Measurements on NiTa2O6 (P42/mnm) find a static permittivity of 25 (ceramic, at microwave frequency). PBEsol predicts that NiTa2O6 (P42/mnm, no. 136) has a static permittivity of 31.4.
r²SCAN, with HSE06's ε∞ gives HoFeO3 (Pnma) a static permittivity of 28.1.
When C (Fd-3m) is measured, the static permittivity is 5.5 (diamond, 298 K). revPBE+D3 gives C (Fd-3m) a static permittivity of 5.8.
In experiments on AgBr (Fm-3m), the static permittivity is 11.8 (NaCl type). HSEsol gives rock-salt AgBr (Fm-3m, no. 225) a static permittivity of 13.0.
In the lab, Li2GeO3 (Cmc21) shows a static permittivity of 9.5. revPBE gives Li2GeO3 (Cmc21) a static permittivity of 7.3.
When Sr2CuO2Cl2 (I4/mmm) is measured, the static permittivity is 8.3 (quoted experimental value). r²SCAN+U, with HSE06's ε∞ gives Sr2CuO2Cl2 (I4/mmm, no. 139) a static permittivity of 9.7.
As measured, KN3 (I4/mcm) has a static permittivity of 6.9. PBE0 predicts that tetragonal KN3 has a static permittivity of 6.0.
In the lab, Ag2MoO4 (Fd-3m) shows a static permittivity of 8.08 (ceramic, microwave frequency, sintered at 450 °C). PBEsol predicts that beta-Ag2MoO4 has a static permittivity of 11.3.